First-principles data

## NaLiCO3 (P-6, No. 174)
r2SCAN meta-GGA results
mean atomic volume: 10.8 Å^3/atom
expt.: NaLiCO3 (P1): volume 10.78 Å³/atom (295 K, diffraction)

## KNbBr6 (F-43m, No. 216)
r2SCAN+rVV10 results
mean atomic volume: 34.5 Å^3/atom

## K10PbHf3Mo12O48 (R-3, No. 148)
r2SCAN meta-GGA results
mean atomic volume: 16.9 Å^3/atom

## C20H8F6O6 (P-1, No. 2)
r2SCAN+rVV10 results
mean atomic volume: 10.7 Å^3/atom
expt.: volume 11.44 Å³/atom (150 K, diffraction)

## Mg2NbNi9 (P4/mmm)
r2SCAN meta-GGA results
mean atomic volume: 11.8 Å^3/atom

## V12FeGa3 (Pmmm, No. 47)
r2SCAN meta-GGA results
mean atomic volume: 13.2 Å^3/atom

## RbIn2MoF8 (C2/m, No. 12)
r2SCAN+U results
mean atomic volume: 17.1 Å^3/atom

## Cs6CdCl8 (Fm-3m)
r2SCAN+rVV10 results
mean atomic volume: 41.6 Å^3/atom

## Li3V2O2(PO4)2 (P-1, No. 2)
r2SCAN+U results
mean atomic volume: 10.0 Å^3/atom

## Sc8Co2Bi (C2/m)
r2SCAN meta-GGA results
mean atomic volume: 21.9 Å^3/atom

## Y3Sc3CoIn2 (P-62m)
r2SCAN meta-GGA results
mean atomic volume: 25.0 Å^3/atom

## Mg7In2Al2 (C2/m)
r2SCAN meta-GGA results
mean atomic volume: 22.1 Å^3/atom